compound & space group & case & method & remark & volume [Å3/atom] & measured \\
\hline
YRu$_3$AlSb & P$\bar{6}$m2 & - & HSE06 & doubtful & 17.9 & - \\
PtCu3Al6 & P3m1 & +1.2% biaxial strain in the (0001) plane & BEEF-vdW & - & 15.8 & - \\
AgAu$_4$PdSn$_2$ & Pm & - & r2SCAN & - & 18.7 & - \\
Zr$_4$N$_3$ & Cmmm & ε$_{biax}$ = -1.2% in the (001) plane & PBEsol & - & 13.3 & - \\
Tl$_3$AsSe$_3$ (thallium arsenic selenide) & R3m & - & PET-OMAD-S (machine-learned potential) & - & 27.8 & volume = 28.50 Å³/atom (diffraction) \\
C12H12Br2Cl2AuN2 & P-1 & -1.2% uniaxial strain along [100] & rVV10 & - & 12.3 & - \\
GaCoF6 & R-3 & +1.5% uniaxial strain along [0001] & PBEsol & - & 11.8 & - \\
InSbSe$_2$ & C2/m & - & PET-MAD-S 1.6 (machine-learned potential) & - & 30.5 & - \\